Simulation summary

When double perovskite AlO6Sr2Ta (space group Fm-3m) (P = 4 GPa) is calculated with DFT-PBEsol (remark: without LO-TO splitting), the top optical phonon is 883 cm⁻¹.
We ran r2SCAN+rVV10 on Nb2PdSe6 (space group C2/m) (remark: without LO-TO splitting) and found that its top optical phonon is 294 cm⁻¹.
We ran PET-OMat-S (machine-learned potential) on Ba2CuZn (space group R3m) (remark: without LO-TO splitting) and found that its top optical phonon is 132 cm⁻¹.
We ran HSE06+D3(BJ) on 3R-NbS2 (under +2.25% shear between [11-20] and [1-100]) (remark: without LO-TO splitting) and found that its top optical phonon is 412 cm⁻¹. As measured, unstrained NbS2 (3-layer polytype, R3m) has a highest zone-centre phonon of 450 cm⁻¹ (Raman spectroscopy).
When zinc-blende CoN is calculated with DFT-PBEsol (remark: without LO-TO splitting), the top optical phonon is 644 cm⁻¹.
We ran MACE-MPA-0 (machine-learned potential) on TiMoGe2Si2 (space group C2) (remark: without LO-TO splitting) and found that its top optical phonon is 335 cm⁻¹.
We ran DFT (LDA) on AsTa (space group I41md) (remark: without LO-TO splitting) and found that its top optical phonon is 262 cm⁻¹. Experiment gives it a highest zone-centre phonon of 260.9 cm⁻¹ (non-centrosymmetric body-centred tetragonal, single crystal, 300 K, polarized Raman scattering).
We ran PET-MAD-S 1.6 (machine-learned potential) on MoNb3Ru2 (space group Cmmm) ((001) biaxial strain, ε = -1.5%) (remark: without LO-TO splitting) and found that its top optical phonon is 239 cm⁻¹.
We ran hybrid DFT (HSE06) on AuLaYZn (space group P4mm) (remark: without LO-TO splitting) and found that its top optical phonon is 141 cm⁻¹.
We ran PET-MAD-S 1.6 (machine-learned potential) on Al4As7In4N (space group R3m) (remark: without LO-TO splitting) and found that its top optical phonon is 711 cm⁻¹.
When SiSn (space group P63mc) (P = 2 GPa) is calculated with DFT-PBEsol (remark: without LO-TO splitting), the top optical phonon is 354 cm⁻¹.
When CoGaPdTi (space group F-43m) is calculated with HSE12s (remark: without LO-TO splitting), the top optical phonon is 256 cm⁻¹.
We ran hybrid DFT (HSE06) on Ba2O6SbTl (space group I4/m) (P = 8 GPa) (remark: without LO-TO splitting) and found that its top optical phonon is 787 cm⁻¹.
When AgNaSe4Y2 (space group P2/m) (uniaxially strained by -3% along [010], zero transverse strain) is calculated with hybrid DFT (HSE06) (remark: without LO-TO splitting), the top optical phonon is 228 cm⁻¹.
When TlGaTe2 (space group P3m1) is calculated with r2SCAN+rVV10 (remark: without LO-TO splitting), the top optical phonon is 229 cm⁻¹.
We ran DFT (r2SCAN) on Al3P2Sb (space group Cm) (remark: without LO-TO splitting) and found that its top optical phonon is 434 cm⁻¹.
We ran DFT (r2SCAN) on CdTe6Zn5 (space group P3m1) (remark: without LO-TO splitting) and found that its top optical phonon is 198 cm⁻¹.
We ran hybrid DFT (HSE06) on L12 Fe3Pt (space group Pm-3m) (+3% biaxial strain in the (111) plane, other dimensions held) (remark: doubtful: the cells may be in different spin or electronic states, so their differences needn't come from the stated change; without LO-TO splitting) and found that its top optical phonon is 257 cm⁻¹.
When Sr2BeN2 (space group I4/mmm) is calculated with DFT (r2SCAN) (remark: without LO-TO splitting), the top optical phonon is 1210 cm⁻¹.
When CuHg2AlS4 (space group I-42m) is calculated with PET-OMat-S+D3(BJ) (machine-learned potential) (remark: without LO-TO splitting), the top optical phonon is 419 cm⁻¹.
We ran DFT-PBEsol on AlGa2Ir3 (space group P4/mmm) (remark: without LO-TO splitting) and found that its top optical phonon is 378 cm⁻¹.
We ran hybrid DFT (HSE06) on La2Au3Ga (space group Pmm2) (on the lattice of Sr2Au3Ga) (remark: without LO-TO splitting) and found that its top optical phonon is 193 cm⁻¹.
We ran DFT (r2SCAN) on Pd5Rh (space group P4/mmm) (remark: without LO-TO splitting) and found that its top optical phonon is 225 cm⁻¹.
We ran PET-OMAD-S (machine-learned potential) on LuCu4Ga (space group Cmmm) (remark: without LO-TO splitting) and found that its top optical phonon is 290 cm⁻¹.
We ran DFT (r2SCAN) on TiSe (space group P63/mmc) (-0.5% uniaxial strain along [0001]) (remark: without LO-TO splitting) and found that its top optical phonon is 267 cm⁻¹.
When sanmartinite (O4WZn) (uniaxially strained by +2% along [010], zero transverse strain) is calculated with hybrid DFT (HSE06) (remark: without LO-TO splitting), the top optical phonon is 919 cm⁻¹. Experiment gives unstrained O4WZn (P2/c) a highest zone-centre phonon of 906.9 cm⁻¹ (Raman scattering).
We ran DFT-PBEsol on Au2MoPt2 (space group P-3m1) (uniaxially strained by +2% along [1-100], zero transverse strain) (remark: without LO-TO splitting) and found that its top optical phonon is 228 cm⁻¹.
When BeCu2S4Si (space group I-42m) is calculated with DFT-PBEsol (remark: without LO-TO splitting), the top optical phonon is 569 cm⁻¹.
We ran DFT-PBEsol on scheelite-type BaO4W (under +2.4% shear between [110] and [001]) (remark: without LO-TO splitting) and found that its top optical phonon is 920 cm⁻¹. Experimentally, unstrained BaO4W (scheelite, I41/a) has a highest zone-centre phonon of 926 cm⁻¹ (single crystal, 300 K, Raman scattering).
When ReB2-type B2Ru (-1% [0001] uniaxial strain) is calculated with hybrid DFT (HSE06) (remark: without LO-TO splitting), the top optical phonon is 761 cm⁻¹.
When Nb2S8SnTi (space group P-1) (uniaxially strained by +3% along [001], zero transverse strain) is calculated with r2SCAN+D3(BJ) (remark: without LO-TO splitting), the top optical phonon is 338 cm⁻¹.
When MnPt2Sc (space group I4/mmm) is calculated with hybrid DFT (HSE06) (remark: without LO-TO splitting), the top optical phonon is 279 cm⁻¹.